CuInO(PO4) (Pnma): calculated and measured properties

Volume. Experiment gives 11.69 Å³/atom (diffraction). Calculations give 11.85 Å³/atom with r²SCAN.